First-principles data

r²SCAN predicts that CaGa<sub>2</sub>O<sub>4</sub> [P2<sub>1</sub>/m] has a volume of 11.3 Å³/atom. In the lab, CaGa2O4 (P21/c) shows a volume of 13.29 Å³/atom (diffraction).

r2SCAN+rVV10 predicts that GeSb<sub>4</sub>Se<sub>7</sub> [P-3m1] has a volume of 26.3 Å³/atom.

r2SCAN+rVV10 gives Ce<sub>2</sub>ZnAs<sub>4</sub> [Cmm2] a volume of 22.5 Å³/atom.

r²SCAN gives CsLuCdTe3 [Cmcm] a volume of 37.5 Å³/atom. Measurements on it find a volume of 36.40 Å³/atom (293 K, diffraction).

r²SCAN predicts that Co3Be2B [Cmmm] has a volume of 8.1 Å³/atom.

r²SCAN predicts that LaPtGeSi [Cmcm] has a volume of 20.4 Å³/atom.

r²SCAN gives Y2Be2SiO7 [P-421m] a volume of 10.5 Å³/atom. Experimentally, it has a volume of 10.50 Å³/atom (diffraction).

r2SCAN+U gives Fe<sub>13</sub>Ti<sub>7</sub>O<sub>30</sub> [P1] a volume of 10.4 Å³/atom.

r²SCAN predicts that CeMgSn [Pnma] has a volume of 27.7 Å³/atom.

HSE06 gives K<sub>2</sub>Nb<sub>3</sub>Br<sub>9</sub> [C2/m] a volume of 31.6 Å³/atom.

HSE06 predicts that Be2Ge2AsP3 [C2] has a volume of 17.9 Å³/atom.

r²SCAN predicts that Hf<sub>2</sub>ZrSb [Cmcm] (without spin polarization) has a volume of 22.4 Å³/atom.